Simulation summary

Cu2AgSb (F-43m), pressure: 6 GPa by SCAN → DOS within ~0.2 eV of EF 0.273 states/eV per atom, mean Fermi speed 6.288 10⁵ m/s
HfSi2O6 (C2) by DFT (PBE) → V/N 16.2 Å3/atom
VZrCSi (R3m) by PET-OMat-S (machine-learned potential) → min. optical phonon freq. at Γ (imag. as negative) 160.4 cm⁻¹
NbTa2VO8 (Cmmm) by CHGNet 0.3.0 (machine-learned potential) → B0 160 GPa
TiC2O6 (C222) by DFT (PBE) → hole effective mass (harmonic mean over directions) 2.203 mₑ
η-AuSn4 (Ccce), -0.75% biaxial strain in the (010) plane by DFT (PBEsol) → V/N 24.8 Å3/atom; vs lab value: unstrained AuSn4 (Aea2): volume 24.84 Å³/atom (diffraction)
4H-silicon carbide, -3% isotropic strain within the (0001) plane by TASK → hole effective mass (harmonic mean over directions) 0.661 mₑ; vs lab value: unstrained SiC (4H, P63mc): hole mass 1 m_e (300 K)
Pb4HgPd (I422), under uniaxial strain of -2% in the [001] direction by DFT (PBE) → calculated band-gap energy 0.00 eV
MoWNb2 (P2/m) by DFT-LDA → cell parameter a 2.747 angstrom, lattice parameter b 4.480 angstrom, cell parameter along the c axis 5.266 angstrom, ρ 12.11 g/cm3, mean distance to the closest neighbouring atom 2.742 angstrom, angle between the a and c axes of the conventional cell 99.89 °
Be2PbGe2 (P4/nmm) by DFT-LDA → formation energy from the elements 0.26 eV/atom
AlGa2TiP4 (Pm) by PET-OMat-S (machine-learned potential) → formation energy from the elements -0.42 eV/atom
B8N7P (Cm) by PET-MAD-S 1.6 (machine-learned potential) → formation energy from the elements -1.01 eV/atom
TiZrHf2O8 (C222), +1.2% isotropic strain within the (001) plane by PET-OMAD-S (machine-learned potential) → strain energy 2.119 meV per atom, average in-plane stress (tensile positive) 2.134 GPa
Co2Pt2SiGe (P-6m2) by DFT (PBE) → net magnetization 0.32 μ_B/atom
MoWO6 (P21) by PET-OMAD-S (machine-learned potential) → V/N 13.7 Å3/atom
CaLa2S4 (calcium lanthanum sulfide) (I-42d), +1% isotropic strain within the (001) plane by DFT (PBEsol) → lattice strain Δd/d0 of the (001) planes -0.654 %